Calculated properties

Q: What does r2SCAN0 give for type-I clathrate Ba4Cu3Ge20 (remark: perhaps far from converged in the k-mesh)?
A: The Debye characteristic temperature is 258 K.
In experiments on it, the Debye temperature is 283 K (clathrate, X-ray powder diffraction).

Q: What does B3LYP give for full-Heusler Ni2HfSn?
A: The Debye characteristic temperature is 279 K.
In the lab, Ni2HfSn (Fm-3m) shows a Debye temperature of 280 K (Heusler).

Task: estimate the HSEsol result for LuNi2B2C (I4/mmm).
Answer: Debye characteristic temperature 462 K
As measured, it has a Debye temperature of 360 K (calorimetric, specific heat).

Task: estimate the r2SCAN0 result for lanthanum oxysulphate (C2/c, monoclinic).
Answer: Debye characteristic temperature 395 K
In experiments on it, the Debye temperature is 360 K (powder, calorimetric, common value for Y, La, Eu compounds, ±50 K).

Task: estimate the PBE0 result for ErAG (Ia-3d, cubic).
Answer: Debye characteristic temperature 637 K
When Er3Al5O12 (Ia-3d) is measured, the Debye temperature is 630 K.

Task: estimate the HSEsol result for tetragonal strontium molybdate(VI).
Answer: Debye characteristic temperature 377 K
As measured, it has a Debye temperature of 252 K (scheelite, from elastic constants).

Q: What does B3LYP give for half-Heusler MnNiSb?
A: The Debye characteristic temperature is 311 K.
In the lab, it shows a Debye temperature of 312 K (bulk value, inelastic neutron scattering).

Q: What does B3LYP give for diamond-cubic germanium?
A: The Debye characteristic temperature is 367 K.
When it is measured, the Debye temperature is 366 K (cubic, 300 K).

Task: estimate the PBE0 result for B2 caesium iodide.
Answer: Debye characteristic temperature 106 K
When it is measured, the Debye temperature is 115 K (from elastic constants).

Task: estimate the r2SCANh result for fluorite calcium difluoride.
Answer: Debye characteristic temperature 522 K
In the lab, it shows a Debye temperature of 470 K (calorimetric, fit at T near theta/2).

Task: estimate the HSE06+D3 result for CdI2-type hafnium(IV) telluride.
Answer: Debye characteristic temperature 202 K

Q: What does B3LYP give for barium nickel tungstate (Fm-3m, cubic)?
A: The Debye characteristic temperature is 416 K.

Task: estimate the B3LYP result for thiospinel iron thiochromite.
Answer: Debye characteristic temperature 422 K
In experiments on it, the Debye temperature is 250 K (cubic spinel, Moessbauer Debye temperature, Moessbauer spectroscopy).

Task: estimate the DFT-r2SCAN result for pyrite-type PtSb2 (Pa-3).
Answer: Debye characteristic temperature 299 K
Measurements on it find a Debye temperature of 325 K (single crystal, 300 K, calorimetric, approximate, n-type, n = 2.26e18 cm-3 at 77 K, heat capacity).

Task: estimate the r2SCAN0 result for LuNiSi3 (Cmmm).
Answer: Debye characteristic temperature 513 K

Q: What does B3LYP give for vanadium aluminium carbide MAX phase?
A: The Debye characteristic temperature is 750 K.
Experimentally, it has a Debye temperature of 696 K (211 MAX phase, from elastic constants).